Task: estimate the PBEsol result for Mg2GaSi (Amm2) (-1.5% uniaxial strain along [100]).
Answer: average DOS within approximately ±0.2 eV of the Fermi level 0.231 states/eV per atom, mean Fermi speed 8.201 10⁵ m/s, strain energy Es 1.597 meV per atom and uniaxial stress σ (positive in tension) -1.816 GPa

Task: estimate the SevenNet-l3i5 (machine-learned potential) result for Ni2SnO4 (Fd-3m) (remark: not the ground state).
Answer: modulus of rigidity (Hill average) 43.46 GPa, Hill-averaged Young's modulus 118.4 GPa, elastic stiffness c11 180.3 GPa, elastic stiffness c12 124.6 GPa, elastic stiffness c44 58.57 GPa and Poisson's ratio (Hill) 0.362

Q: What does SOGGA give for Cu2CdSnS2Se2 (C2) (+1.5% biaxial strain in the (001) plane)?
A: The V/N is 22.3 A^3/atom.

Task: estimate the HSE06 result for BaPb2Te3 (P-3m1).
Answer: calculated density 6.883 g/cm^3, mean nearest-neighbour (NN) spacing 3.323 Å, lattice parameter along the a axis 4.733 Å, c 11.62 Å and mean distance d_avg of the 6 nearest atoms from the Pb site 3.294 Å

Q: What does PBEsol give for CsNa2SbS4 (I-42m)?
A: The orientationally averaged effective hole mass (harmonic average) is 4.890 m0, the modulus of rigidity (Hill average) is 9.07 GPa, the Hill-averaged Young's modulus is 23.80 GPa, the elastic stiffness c11 is 44.18 GPa, the elastic stiffness c12 is 19.69 GPa and the elastic stiffness c13 is 12.51 GPa.

Task: estimate the r²SCAN result for hexagonal FeGe (P6/mmm) (-3.6% uniaxial strain along [1-100]).
Answer: mean transverse strain ε_trans 0.883 %

Task: estimate the PBEsol result for Rh3PtGa2 (P2/m) (+2% biaxial strain in the (001) plane).
Answer: V/N 14.1 A^3/atom

Q: What does r²SCAN give for CsK3H3Br (Pmmm)?
A: The effective mass of electrons is 0.75 m0.

Q: What does r²SCAN give for ordered Sc0.75Al0.25N (I4/mmm)?
A: The V/N is 10.7 A^3/atom.

Q: What does r²SCAN give for ZrTa3C4 (Cmmm)?
A: The λ is 0.781 and the conduction-electron mean free path at room temperature is 4.395 nm.

Q: What does HSE06 give for Ti3MnFe2 (P4/mmm) (pressurized to 8 GPa)?
A: The net spin moment is 0.09 μ_B/atom.

Q: What does r²SCAN give for CaMg3Au4 (P4/mmm)?
A: The V/N is 19.1 A^3/atom.

Task: estimate the SevenNet-0 (machine-learned potential) result for InSb (indium antimonide) (Cmcm) ((010)-plane biaxial strain: +3.6%, cell clamped out of plane) (remark: doubtful; without LO-TO splitting).
Answer: highest phonon wavenumber at q = 0 (without LO–TO splitting) 131 cm⁻¹
As measured, unstrained InSb (F-43m) has a highest zone-centre phonon of 179.5 cm⁻¹ (300 K, THz-TDS and far-FTIR reflectivity).

Task: estimate the MACE-MPA-0 (machine-learned potential) result for ZrRuFeSn (F-43m).
Answer: enthalpy of formation -0.37 eV/atom

Q: What does PET-MAD-S 1.6 (machine-learned potential) give for ScWN3 (Pmc21)?
A: The enthalpy of formation is -1.09 eV/atom.

Q: What does BLYP give for CaAuAgGe2 (I-4m2)?
A: The calculated band gap is 0.00 eV.

Q: What does r2SCAN+rVV10 give for LiGeAs (R-3m) (remark: without LO-TO splitting)?
A: The highest phonon wavenumber at q = 0 (without LO–TO splitting) is 359 cm⁻¹.

Q: What does r²SCAN give for SrMg3Cd2 (P6/mmm)?
A: The electrical resistivity at 300 K is 16.1 μΩ cm.

Task: estimate the PET-OMAD-S (machine-learned potential) result for ordered Mg3In0.5Al0.5 (Amm2).
Answer: modulus of rigidity (Hill average) 17.27 GPa, Hill-averaged Young's modulus 45.38 GPa, Poisson's ratio (Hill) 0.314, longitudinal wave velocity of the polycrystalline aggregate 4.776 km/s, vt (polycrystal) 2.489 km/s and Debye temperature from elastic constants 298.6 K

Q: What does HSE06 give for YCoSn2 (Cmcm)?
A: The average DOS within approximately ±0.2 eV of the Fermi level is 0.333 states/eV per atom.

Q: What does HSE06 give for SnHg2ZnTe4 (Pmm2)?
A: The effective mass of electrons is 0.18 m0.

Q: What does r²SCAN give for Sc6InN7 (I4/mmm)?
A: The effective mass of electrons is 0.27 m0.

Q: What does PBEsol give for Fe6Co4MnNi (C2/m)?
A: The net spin moment is 2.13 μ_B/atom.

Q: What does N12-SX give for Mg3Zn3S2Te3Se (Cm)?
A: The calculated smallest direct gap is 2.585 eV.